Compound, Space group, Case, Functional, Remark, Result, observed
Na6CuCrF12, R-3, -, r2SCAN meta-GGA, -, largest spin moment on one atom 2.870 μB, -
Al2 Ga1 N3, No. 119, -, HSE06@PBE, -, computed band gap 4.5 eV, "Al2 Ga1 N3 (alloy, P63mc): band gap 4.87 eV (film, optical transmittance and reflectance)"
As1 Cs1 I2 Sr2, No. 187, -, HSE06@PBE, -, computed band gap 1.3 eV, -
Al2 Cu1 Ta1, No. 119, -, GGA-PBE, doubtful: it includes the strain energy of another functional's geometry, formation energy -0.1 eV per atom, -
gallium orthoniobate (GaNbO4), No. 65, +1% biaxial strain parallel to (001), PET-OMat-S+D3(BJ) (machine-learned potential), -, volume 11 Å³ per atom, unstrained GaNbO4 (C2): volume 12.59 Å³/atom (diffraction)
C2 Si1 Sn1, No. 156, -, r2SCAN meta-GGA, -, hole mass (harmonic mean over directions) 0.459 m_e, -
Al1 As2 Ga1, No. 156, +1.2% biaxial strain parallel to (0001), revPBE+SOC, -, mean electron effective mass 0.12 electron masses, -
In3 O6 Sc1, No. 146, -, GGA-PBEsol, -, formation energy -2.1 eV per atom, -
Cd5 S4 Te1, No. 119, -, GGA-PBEsol, -, mean electron effective mass 0.08 electron masses, -
RuCoNi, I4mm, -, GGA-PBEsol, -, density of states within about 0.2 eV of the Fermi level 1.437 states/eV per atom; mean Fermi velocity 2.953 10⁵ m/s; spin polarisation near the Fermi level -4.03 %; Drude plasma energy (mean over directions) 6.082 eV; Drude plasma energy (in the basal plane) 6.508 eV; Drude plasma energy (along c) 5.124 eV, -
4H-carborundum, No. 186, +1.2% biaxial strain parallel to (0001), GW (G₀W₀@PBEsol), -, computed smallest direct gap 4.280 eV, "unstrained SiC (cubic, F-43m): smallest direct gap 6.0 eV (300 K)"
cobalt monoaluminide (CoAl), No. 25, relaxed from a Pmm2 structure, r2SCAN meta-GGA, doubtful: it includes the strain energy of another functional's geometry, formation energy -0.3 eV per atom, "CoAl (CsCl type, Pm-3m): formation enthalpy -26.4 kcal/mol"
Al5 As2 P2 Sb1, No. 119, -, MACE-MPA-0 (machine-learned potential), -, lowest optical phonon at the zone centre (negative if imaginary) 66.80 cm⁻¹, -
lanthanum lutetium oxide (LaLuO3), No. 156, -, MS2, doubtful: it includes the strain energy of another functional's geometry, formation energy -3.4 eV per atom, -
silicon dioxide (SiO2), No. 70, "ε = +3.6% along [001], all other strain components zero", GGA-PBEsol, -, computed smallest direct gap 5.333 eV, "unstrained SiO2 (P42/mnm): optical gap 8.75 eV (single crystal, 290 K, optical absorption threshold)"
cubic potassium hexabromotellurate(IV), No. 225, -, GGA-PBE, -, formation energy -1.1 eV per atom, -
Mo3 S8 Sn1, No. 44, +0.75% biaxial strain parallel to (010), PBE+D3(BJ), -, volume 19 Å³ per atom, -
Al2 P1 Sb1, No. 115, +2.4% strain applied along the [100] axis, PET-OMat-S (machine-learned potential), -, volume 25 Å³ per atom, -
Al3 Au1 Co1, No. 156, -1% strain applied along the [0001] axis, MACE-MPA-0 (machine-learned potential), -, volume 15 Å³ per atom, -
Ba1 Bi2 Mn2, No. 139, -, GGA-PBEsol, -, volume 27 Å³ per atom, -
Ga2 In1 O6 Sc1, No. 146, +1.5% biaxial strain parallel to (0001), GGA-PBEsol, -, volume 11 Å³ per atom, -
Mg1 Nb1 O6 Ta1, No. 113, -1.2% biaxial strain parallel to (001), GGA-PBEsol, -, "energy relative to the unstrained cell 3.659 meV/atom; mean in-plane stress, positive in tension -4.021 GPa", -
M'-YTaO4, P2/c, -1.2% biaxial strain in the (010) plane, HSE06@PBE, -, computed smallest direct gap 6.362 eV, unstrained YTaO4 (C2/c): band gap 5.0 eV (transmittance)
Mg1 O5 Zn4, No. 119, -2.25% strain applied along the [001] axis, GGA-PBEsol, -, energy relative to the unstrained cell 1.049 meV/atom, -
PdAu, R-3m, -, EAM (force field), -, volume 16 Å³ per atom, -
Ge7 Si4 Sn3, No. 160, +0.5% biaxial strain parallel to (0001), GGA-PBE, -, strain normal to the (0001) plane -0.190 %, -
Ge2 Ni1 Pt3 Si2, No. 6, -, GGA-PBEsol, -, density of states within about 0.2 eV of the Fermi level 0.299 states/eV per atom, -
K1 Ni2 O4 Rb3, No. 38, -2.4% biaxial strain parallel to (001), HSE06 hybrid DFT, doubtful: it includes the strain energy of another functional's geometry, energy relative to the unstrained cell -0.135 meV/atom, -
Hg1 Se1 Te1 Zn1, No. 160, -, PET-MAD-S 1.6 (machine-learned potential), -, shear modulus (Hill average) 18.96 GPa; Young's modulus (Hill average) 50.10 GPa; elastic constant C11 75.58 GPa; elastic constant C12 32.87 GPa; elastic constant C13 29.04 GPa; elastic constant C33 88.43 GPa, -
zinc-blende mercuric selenide, -, "(001)-plane biaxial strain: +1.5%, cell clamped out of plane", PET-OMAD-S (machine-learned potential), -, lowest optical phonon at the zone centre (negative if imaginary) 114.8 cm⁻¹, -
TiNb, R-3m, -, GGA-PBEsol, -, density 6.743 g/cm³; mean distance to the nearest neighbour 2.900 Å; lattice constant a 2.910 Å; lattice constant c 14.18 Å; shortest distance from Nb to another atom 2.900 Å, -
Mo1 Ni2 O6, No. 136, -, r2SCAN meta-GGA, -, net magnetic moment 0.2 μB per atom, -